DFT results

With DFT (PBEsol), we obtain for Cs₂SnI₃Cl₃ (Fmm2) (remark: doubtful: it includes the strain energy of another functional's geometry) a formation energy of -1.34 eV per atom.
Calculations on η-Hf₃N₂ with DFT (PBE) yield an a-axis lattice constant of 3.218 angstrom and a unit cell dimension c of 23.33 angstrom. In the lab, it shows a = 3.206, c = 23.26 Å (ε, X-ray powder diffraction).
Calculations on theta-aluminium oxide(001) (C2/m) (slab thickness = 11.0 Å) with HSE06@PBE yield a theoretical Eg (direct) of 4.522 eV. Experimentally, bulk Al2O3 (α, R-3c) has a band gap of 8.8 eV (300 K).
Calculations on rock-salt indium(III) nitride(001) (Fm-3m) (slab thickness = 13.9 Å) with revPBE+D3(BJ) yield a theoretical band gap of 0.00 eV. In experiments on bulk InN (wurtzite, P63mc), the band gap is 0.69 eV (0 K).
With DFT (PBE), we obtain for nickel monoarsenide (Cmc2₁) (remark: doubtful: it includes the strain energy of another functional's geometry) a formation energy of -0.28 eV per atom. Measurements on NiAs (hexagonal, P63/mmc) find a formation enthalpy of -72 kJ/mol (298 K).
With AM05, we obtain for the (010) surface of marcasite-type OsP2 (Pnnm) (14.7 Å film) a VBM depth below vacuum of 5.28 eV.
Calculations on a sheet of Sn₂S₃Se (C2/m) (2-layer slab) with PBE+D3(BJ) (remark: doubtful) yield an average electron effective mass of 0.37 m_0.
With DFT (PBEsol), we obtain for the (110) surface of yttrium indium nitride YInN₂ (P4/mmm) (slab thickness = 4.8 Å) a work function φ of 3.65 eV.
Calculations on intermetallic Fe₃Co (Cmmm) with DFT (PBE) yield a net spin moment of 2.30 μ_B/atom. Measurements on Fe0.75Co0.25 (alloy, Im-3m) find a saturation moment per atom of 2.45 μB (magnetization).
With MACE-MPA-0+D3(BJ) (machine-learned potential), we obtain for WMoSe₃Te (P2/m) (remark: without LO-TO splitting) a top zone-centre optical mode of 309 cm^-1.
Calculations on the cadmium zinc selenide CdZnSe₂ (P3m1) with DFT (PBE) yield a directional harmonic mean hole mass ⟨1/mh*⟩⁻¹ of 0.198 m_0.
Calculations on Zr3WMo2N6 (R3) with DFT (PBEsol) yield an a-axis lattice constant of 5.100 angstrom and a unit cell dimension c of 17.38 angstrom.
Calculations on the scandium indium nitride Sc₃InN₄ (P2₁/m) with DFT (PBE) yield a theoretical Eg (direct) of 0.926 eV.
Calculations on the (010) surface of MgMnS2 (Cm) (5.5 Å film) with HSE06 hybrid DFT (remark: not the ground state) yield a net spin moment of 1.25 μ_B/atom.
Calculations on the niobium hafnium oxide Nb₂HfO₆ (P4₂/mnm) with HSE06 hybrid DFT yield a theoretical widest band gap in the vicinity of the Fermi level of 1.985 eV and a theoretical E_gap (HOMO-LUMO) of 1.187 eV.
Calculations on a sheet of Ti₄N₄Cl₃Br (Fmm2) (2-layer slab) with vdW-DF2 (remark: doubtful) yield a VBM depth below vacuum of 6.85 eV.
Calculations on a P substitutional on N (site 2 of 6) in indium gallium nitride InGaN₂ (P3m1) (sublattice concentration 1/18) with DFT (PBE) yield a ΔE_sub of 1.56 eV.
With RPBE, we obtain for wurtzite carborundum(10-10) (13.3 Å thick hydrogen-passivated film) a theoretical band gap of 2.64 eV. As measured, bulk SiC (2H, P63mc) has a band gap of 3.2 eV.
With revPBE+D3(BJ), we obtain for fcc gold(001) (slab thickness = 8.3 Å) a mean density of states in a window of roughly ±0.2 eV centred on EF of 0.291 states/eV per atom.
Calculations on the (100) surface of PtPdSi2 (Pmn21) (3.6 Å film) with DFT (PBE) (remark: doubtful) yield a mean density of states in a window of roughly ±0.4 eV centred on EF of 0.547 states/eV per atom.
With PBE+D3(BJ), we obtain for a sheet of AsPS₃ (P2₁/c) (4-layer slab) a VBM depth below vacuum of 5.62 eV.
With rSCAN, we obtain for a P substitutional on S in a sheet of molybdenum(IV) sulfide (doped with 12.5% phosphorus) (remark: doubtful) a work function φ of 6.08 eV.
With PET-MAD-S 1.6+D3(BJ) (machine-learned potential), we obtain for a sheet of Bi3SbTe6 (Pm) (2 layers) a cleaving energy of 0.34 J m-2.
With DFT (PBE), we obtain for Zn₅S₄Se(11-20) (R3m) (slab thickness = 7.8 Å) an average nearest-neighbor distance of 2.313 angstrom, a film thickness (nucleus to nucleus) of 6.564 angstrom and a shortest interatomic distance d_min of 2.280 angstrom.